Simulation summary

Crystal, Space group, System, experiment, Theory, Remark, Electron affinity χ [eV]
LuTaO4, P2/c, "(001) surface, slab thickness = 10.5 Å", -, PBE+rVV10L, -, 3.06
LiBiO3, R-3c, "(11-20) surface, slab thickness = 8.2 Å", -, GGA-PBEsol, -, 7.34
LiH, Fm-3m, "(110) surface, slab thickness = 14.2 Å", -, LDA, -, 1.80
CdCl2, -, "Sb substitutional on Cd (Sb_Cd) in a sheet, 25% Sb substitution", -, r²SCAN, -, 4.32
2H-MoTe2, P63/mmc, "freestanding sheet, 3-layer-thick film", "MoTe2 (P63/mmc): electron affinity 4.14 eV (film, 5.6 nm, UPS valence edge combined with the Tauc gap)", rev-vdW-DF2, -, 4.16
BiSbSe2Te, -, sheet, -, SCAN, -, 4.89
BSb, -, "Si substitutional on B (Si_B) in a sheet, 1/16 substitution", -, RPBE, doubtful, 4.34
SnSiO4, Pc, "(010) surface, slab thickness = 5.3 Å", -, HSE06@PBE, -, 5.11
diamond-cubic Ge, Fd-3m, "(110) surface, 18.3 Å film, hydrogen-capped", -, r²SCAN, -, 3.64
Ba2CdAs2, Cmc21, "(100) surface, 6.8 Å film", -, HSE06@PBE, -, 2.56
Li2TaNbO6, Amm2, "(010) surface, slab thickness = 9.8 Å", -, GGA-PBE, -, 4.35
wurtzite-derived ZnSiN2, -, "(010) surface, slab thickness = 9.5 Å", -, RPBE, -, 3.48